Crystal, Space group, System, Theory, Result, observed
KNbO3, Pm-3m, -, GW (G₀W₀@PBEsol), calculated E_gap 2.59 eV, -
trigonal TaSiC2, "P3m1, no. 156", -, PBE, mean atomic volume 12.5 Å³ per atom, -
tetragonal TiO2, "P4_2/nmc, no. 137", -, PET-OMAD-S (machine-learned potential), mean atomic volume 9.6 Å³ per atom, "TiO2 (P42/mnm): volume 10.39 Å³/atom (300 K, diffraction)"
HfWTi2Si4, Pm, -, PBE, electronic density of states near the Fermi level (within about 0.2 eV) 0.544 states/eV per atom, -
CrGaS2Br2, -, sheet, PBEsol+U, magnetization M 0.50 μB/atom, -
Li5Fe2Mn5O12, C2, -, r2SCAN, magnetization M 0.17 μB/atom, -
trigonal TiCo6Sn3Si3, "P3m1, no. 156", -, PET-OMat-S (machine-learned potential), E_form -0.23 eV per atom, -
cubic HfGeSi4N8, "F-43m, no. 216", -, PBEsol, electron band mass 0.31 mₑ, -
monoclinic In4GaAsSb4, "Cm, no. 8", -, MACE-MPA-0 (machine-learned potential), E_form -0.14 eV per atom, -
WNb2C3, P-3m1, at 2.5 GPa, PBE, mean atomic volume 10.9 Å³ per atom, -
hcp Cu, "P6_3/mmc, no. 194", -, MEAM (force field), mean atomic volume 11.8 Å³ per atom, Cu (Fm-3m): volume 11.81 Å³/atom (diffraction)
BiSbSe2Te, -, "2D sheet, +0.75% biaxial strain in its plane", PBEsol, CBM depth below vacuum 4.88 eV, -